When a (110)-oriented surface of IrRu [P4/mmm] (9.5 Å thick) is calculated with PBEsol, the average DOS within approximately ±0.2 eV of the Fermi level is 1.287 states/eV per atom. When a neutral indium vacancy (V_{In}) (site 2 of 2) in Al2In2BAs5 [P1] (30 atoms per supercell, pure elements as reference) is calculated with PBEsol, the ΔE_f is 2.66 eV. We ran PET-MAD-S 1.6 (machine-learned potential) on cadmium replacing silver (Cd_{Ag}) (site 8 of 9) in Ag13Mg3 [P4mm] (1-in-26 replacement) and found that its energy of substitution is -0.02 eV. We ran PBE on the (11-20) surface of CdHgS2 [P3m1] (4.2 Å film) and found that its computed lowest direct bandgap is 1.990 eV. We ran PBE+D3(BJ) on H4MgZnO4 [C2/m] and found that its CBM effective mass is 0.38 m0. When the (11-20) surface of θ-TaN [P-6m2] (8.8 Å film) is calculated with LDA (VWN) (remark: doubtful: it includes the strain energy of another functional's geometry), the surface energy per unit area is 3.62 J/m^2. When a (11-20)-oriented surface of FeCrSeTe [P3m1] (5.8 Å thick) is calculated with PBEsol, the net magnetization is 0.68 μB per atom. We ran LDA on a (311)-oriented surface of Al2Pd [Fm-3m] (8.9 Å thick) (remark: doubtful: it includes the strain energy of another functional's geometry) and found that its surface energy per unit area is 1.81 J/m^2. We ran LDA on a two-dimensional structure of CdCl2 [R-3m] (3L) and found that its VBM depth below vacuum is 8.23 eV. Experimentally, In0.5Ga0.5As (alloy, F-43m) has a band gap of 0.72 eV (polycrystal, 300 K, direct, n = 5e16 to 2.5e18 cm-3, photoconductivity). We ran mBJ on CuPt-ordered In0.5Ga0.5As [R3m] and found that its computed maximum gap around the Fermi energy is 0.612 eV and its computed HOMO-LUMO gap is 0.612 eV. When the (10-10) surface of wurtzite HgS [P63mc] (7.2 Å film) is calculated with PET-OMat-S (machine-learned potential), the surface energy per unit area is 0.13 J/m^2. When fluorine replacing oxygen (F_{O}) in ordered Mg0.5Zn0.5O [R-3m] (1-in-14 replacement) is calculated with WC (remark: doubtful: it includes the strain energy of another functional's geometry), the energy of substitution is 1.16 eV. We ran PBEsol on a (0001)-oriented surface of hcp Pb (14.6 Å thick) and found that its mean distance to the closest neighbouring atom is 3.424 Å, its slab thickness d between the centres of the outermost atoms is 11.49 Å and its shortest interatomic distance d_min is 3.420 Å. When a neutral Ge vacancy in HfGeO4 [Cmmm] (24-atom cell) is calculated with PBEsol, the net spin magnetization integrated over the cell is 4 Bohr magnetons and the maximum atom-resolved spin moment is 0.845 Bohr magnetons. When indium replacing lead (In_{Pb}) in PbS2 [Ibam] (biaxial ε_∥ = +1% on (100), 12.5% In) is calculated with PBEsol, the a is 5.954 Å, the lattice parameter b is 6.131 Å, the c is 7.536 Å, the average distance from the dopant site to its 8 nearest neighbors is 3.019 Å and the ΔV/V (per-atom volumes) is -0.695 %. When HfTi3N4 [C2/m] is calculated with r2SCAN, the average DOS within approximately ±0.4 eV of the Fermi level is 0.392 states/eV per atom. When In3Sc4YN8 [Pm] is calculated with SevenNet-l3i5 (machine-learned potential), the ΔE_f is -1.06 eV atom⁻¹. We ran PBE on ScIn3Ga2Al2O12 [R3] and found that its energy relative to the composition-weighted average of In2GaAlO6 and Sc2GaAlO6 in their R3 forms is 1.573 meV/atom. When face-centered tetragonal In is calculated with r2SCAN, the average DOS within approximately ±0.4 eV of the Fermi level is 0.448 states/eV per atom. We ran PBE on a (010)-oriented surface of monoclinic ZrO2 (5.2 Å thick) and found that its VBM depth below vacuum is 3.83 eV. We ran PW91 on a (100)-oriented surface of NiCoB2 [C2/m] (7.2 Å thick) (remark: doubtful: it includes the strain energy of another functional's geometry) and found that its surface energy per unit area is 2.32 J/m^2. When a (001)-oriented surface of MnS2 [Pa-3] (5.4 Å thick) is calculated with PBEsol, the surface energy per unit area is 0.99 J/m^2. When a (100)-oriented surface of IrNiSi2 [Pmn2_1] (6.9 Å thick) is calculated with LDA, the work function is 5.13 eV. We ran HSE06@PBE on the (010) surface of In2GaAl2P5 [Cm] (4.0 Å film) and found that its computed lowest direct bandgap is 2.839 eV. Experiment gives bulk ZnSb (orthorhombic, Pbca) a band gap of 0.5 eV (indirect). When the (001) surface of orthorhombic ZnSb [Pbca] (4.0 Å film) is calculated with r2SCAN, the computed band gap E_g is 1.02 eV. When CdTe (F-43m) is measured, the formation enthalpy is -93 kJ/mol (298 K, thermochemical tables). We ran LDA on wurtzite CdTe [P63mc] (remark: doubtful: it includes the strain energy of another functional's geometry) and found that its ΔE_f is -0.34 eV atom⁻¹. We ran PBEsol on ordered In1.5Al0.5O3 [R3] and found that its volume per atom is 11.5 Å3/atom. When a (0001)-oriented surface of Ti3Zn2O8 [R-3m] (9.4 Å thick) is calculated with RPBE, the VBM depth below vacuum is 6.54 eV. We ran PBEsol on ordered Mg0.5Cd0.5Se [I-42d] and found that its volume per atom is 27.1 Å3/atom. When ordered CdSe0.5Te0.5 [R3m] is calculated with PBE, the computed HOMO-LUMO gap is 0.169 eV. We ran LDA on the (110) surface of MnFe [Pm-3m] (5.9 Å film) (remark: doubtful: it includes the strain energy of another functional's geometry) and found that its surface energy per unit area is 3.35 J/m^2. Experiment gives SnS (Pnma) an ionisation energy of 4.71 eV (single crystal, 300 K, XPS). We ran HSE06 on a (010)-oriented surface of herzenbergite (SnS) (8.1 Å thick) and found that its VBM depth below vacuum is 5.46 eV.